Simulation summary

## C5FeO5 (space group C2/c), at 3 GPa
r²SCAN+rVV10 results
remark: doubtful
hole effective mass m<sub>h</sub>* harmonically averaged over directions: 5.212 mₑ

## InO<sub>3</sub>Si (space group P-31m), ε_[1-100] = -3%, uniaxial
mBJ results
hole effective mass m<sub>h</sub>* harmonically averaged over directions: 1.246 mₑ

## C<sub>4</sub>H<sub>6</sub>N<sub>6</sub>O<sub>3</sub> (space group C2/c), at 3 GPa
TASK results
remark: doubtful
hole effective mass m<sub>h</sub>* harmonically averaged over directions: 3.748 mₑ

## Cd<sub>3</sub>Hf<sub>4</sub>MgN<sub>8</sub> (space group C2), using the MgZn<sub>3</sub>Hf<sub>4</sub>N<sub>8</sub> cell parameters
r²SCAN results
remark: doubtful
hole effective mass m<sub>h</sub>* harmonically averaged over directions: 1.441 mₑ

## GeMg<sub>2</sub>P<sub>4</sub>Si (space group I-4)
r²SCAN results
hole effective mass m<sub>h</sub>* harmonically averaged over directions: 0.360 mₑ

## Cd<sub>2</sub>Mn<sub>2</sub>SSe<sub>3</sub> (space group P1), ε_[001] = +1.2%, uniaxial
TPSS results
hole effective mass m<sub>h</sub>* harmonically averaged over directions: 0.653 mₑ
maximum spin magnetic moment on a single atom: 4.307 Bohr magnetons

## MoSe<sub>2</sub> (space group P-6m2), at 0.5 GPa
rev-vdW-DF2 results
hole effective mass m<sub>h</sub>* harmonically averaged over directions: 1.324 mₑ
50th-percentile optical transition energy: 3.572 eV
expt.: MoSe2 (P63/mmc): hole mass = 0.6 m_e (monolayer, 80 K, micro-ARPES)

## BrC<sub>5</sub>Cl<sub>3</sub>OS (space group P2<sub>1</sub>/c)
r²SCAN+D3(BJ) results
remark: doubtful
hole effective mass m<sub>h</sub>* harmonically averaged over directions: 7.743 mₑ

## Al<sub>2</sub>Cu<sub>3</sub>ScSe<sub>6</sub> (space group C2)
rVV10 results
hole effective mass m<sub>h</sub>* harmonically averaged over directions: 0.564 mₑ
Voigt–Reuss–Hill shear modulus: 14.08 GPa
Hill Young's modulus E<sub>H</sub>: 36.43 GPa
Poisson's ratio ν<sub>H</sub> in the Hill approximation: 0.294

## ordered In<sub>0.75</sub>Ga<sub>0.25</sub>S (space group P3m1)
r²SCAN+D3(BJ) results
hole effective mass m<sub>h</sub>* harmonically averaged over directions: 0.388 mₑ

## Cd5BeS3Te3 (space group Cm), -3.6% biaxial strain in the (001) plane
PBEsol results
hole effective mass m<sub>h</sub>* harmonically averaged over directions: 0.259 mₑ
strain energy per atom: 16.27 meV per atom
mean in-plane normal stress in the tension-positive convention: -2.719 GPa

## gamma-Ni<sub>2</sub>O<sub>4</sub>Si, -1.5% uniaxial deformation along [111], cell otherwise fixed
mBJ results
hole effective mass m<sub>h</sub>* harmonically averaged over directions: 1.613 mₑ
maximum spin magnetic moment on a single atom: 1.777 Bohr magnetons
expt.: unstrained Ni2O4Si (Pnma): ordered moment = 2.03 μB (for Ni, 2 K, neutron powder diffraction)

## SrSnV2O8 (space group P-3m1)
PBEsol results
remark: doubtful: the cell's symmetry or starting geometry may have kept it from a lower structure
hole effective mass m<sub>h</sub>* harmonically averaged over directions: 1.949 mₑ

## AlBiHfPt<sub>2</sub>Zr (space group I-4)
r²SCAN results
hole effective mass m<sub>h</sub>* harmonically averaged over directions: 0.545 mₑ

## C12H16CdN2S8 (space group C2/m)
rVV10 results
remark: doubtful
hole effective mass m<sub>h</sub>* harmonically averaged over directions: 2.499 mₑ

## BiO<sub>6</sub>PPb (space group P312)
revTPSS results
hole effective mass m<sub>h</sub>* harmonically averaged over directions: 0.721 mₑ